Calculated properties

tetragonal NiVB3 [#141] by r2SCAN -> formation energy -0.57 eV per atom
cubic MoO3 [#198] by r2SCAN+U -> volume 17.2 Å³ per atom [expt.: MoO3 (Pnma): volume 12.69 Å³/atom (diffraction)]
La2N3H3 [P-1] by r2SCAN -> volume 14.5 Å³ per atom
cubic AlWTi2 [#225] by r2SCAN -> density 8.00 g/cm³, energy above competing phases 21 meV/atom, cohesive energy 5.50 eV/atom, states at Fermi level 0.73 per eV per atom
rhombohedral SbB4As3O16 [#146] by r2SCAN -> volume 16.7 Å³ per atom
orthorhombic Te2SO7 [#31] by HSE06 -> theoretical least direct gap 5.03 eV
tetragonal CuSc2LiRb4P4 [#111] by r2SCAN+rVV10 -> bulk modulus 32 GPa
tetragonal Zr2Y2CeK2O10 [#139] by r2SCAN -> formation energy -3.40 eV per atom
tetragonal Bi2P3N7 [#113] by HSE06 -> theoretical least direct gap 3.52 eV, theoretical band gap with spin-orbit coupling 2.51 eV
Ti4Co9Al3 [Pm-3m], double counting: fixed, kelvin: 600 by r2SCAN+DMFT at 600 K with a fixed double counting -> magnetic ions' share of the states at the poorer edge of the gap by DMFT, taken as 0 if there is no gap or a wide band sets it 0.00 %
orthorhombic Ga2Pt4Cr [#62] by r2SCAN -> formation energy -0.54 eV per atom
tetragonal EuLiN [#131] by r2SCAN -> volume 16.4 Å³ per atom